DFT results

With EV93, we obtain for Ba3SrNb2O9 (P-3m1, No. 164) an average high-frequency dielectric constant of 4.401, a mean long-wavelength refractive index of 2.098 and a birefringence Δn (ne − no) of -0.099. With r²SCAN, we obtain for LiGaSTe (I212121, No. 24) an average high-frequency dielectric constant of 5.798 and a mean long-wavelength refractive index of 2.408. Calculations on FrCs3I4 (Cmmm) (on the lattice of FrCs3Br4) with r²SCAN yield an average high-frequency dielectric constant of 2.974 and a mean long-wavelength refractive index of 1.724. Calculations on RbTlS5 (Cm, No. 8) with HLE16 yield an average high-frequency dielectric constant of 3.508 and a mean long-wavelength refractive index of 1.873. Calculations on silver metavanadate (Cm, No. 8) with AK13 yield an average high-frequency dielectric constant of 3.826 and a mean long-wavelength refractive index of 1.956. With AK13, we obtain for Al3PAs2 (Cmc21) an average high-frequency dielectric constant of 7.042 and a mean long-wavelength refractive index of 2.654. With GGA-PBEsol, we obtain for ordered Cd0.25Hg0.75HBr (P1, No. 1) an average high-frequency dielectric constant of 3.834 and a mean long-wavelength refractive index of 1.958. Calculations on CsBeP (P4/nmm, No. 129) with GGA-PBEsol (remark: doubtful) yield an average high-frequency dielectric constant of 10.06, a mean κ_lat (T = 300 K) of 6.850 W m-1 K-1, a κL (⊥ c, 300 K) of 10.12 W m-1 K-1, a κph ∥ c at 300 K of 0.300 W m-1 K-1, a mean κ_lat of the monoisotopic crystal at T = 300 K of 6.850 W m-1 K-1 and a mean long-wavelength refractive index of 3.172. With r2SCAN+D4, we obtain for ordered In0.25Ga0.5Al0.25As0.75P0.25 (Cm, No. 8) (remark: doubtful) an average high-frequency dielectric constant of 10.30 and a mean long-wavelength refractive index of 3.209. With GGA-PBEsol, we obtain for tetragonal silver thiogallate (-1.5% biaxial strain in the (001) plane) (remark: doubtful) an average high-frequency dielectric constant of 7.655 and a mean long-wavelength refractive index of 2.767. In experiments on unstrained AgGaS2 (chalcopyrite, I-42d), the electronic permittivity is 5.7 and the refractive index is 2.32. Calculations on epsilon-bismuth(III) oxide (-1.5% biaxial strain in the (100) plane) with r2SCAN+D3(BJ) yield an average high-frequency dielectric constant of 5.161 and a mean long-wavelength refractive index of 2.272. In the lab, unstrained Bi2O3 (monoclinic, P21/c) shows a refractive index of 2.45 (at 589 nm, only one index listed). Calculations on Fr2Ag2TiTe4 (C222, No. 21) with r²SCAN yield an average high-frequency dielectric constant of 5.831 and a mean long-wavelength refractive index of 2.415. With r²SCAN, we obtain for Ag2CaPbCl6 (R3) an average high-frequency dielectric constant of 3.555, a mean long-wavelength refractive index of 1.885 and a birefringence Δn (ne − no) of -0.019. Calculations on Mg2Zn4Se3S2Te (P1, No. 1) with r²SCAN yield an average high-frequency dielectric constant of 5.538 and a mean long-wavelength refractive index of 2.353. Calculations on BaCdF4 (Cmcm, No. 63) (on the lattice of BaMgF4) with r2SCAN+D3(BJ) yield an average high-frequency dielectric constant of 2.629 and a mean long-wavelength refractive index of 1.621. Calculations on m-hafnia with r²SCAN yield an average high-frequency dielectric constant of 4.541 and a mean long-wavelength refractive index of 2.131. In the lab, HfO2 (monoclinic, P21/c) shows a refractive index of 2.01 (film, at 550 nm, spectroscopic ellipsometry). In the lab, HfO2 (phase not stated) shows an electronic permittivity of 4 (refractive index squared).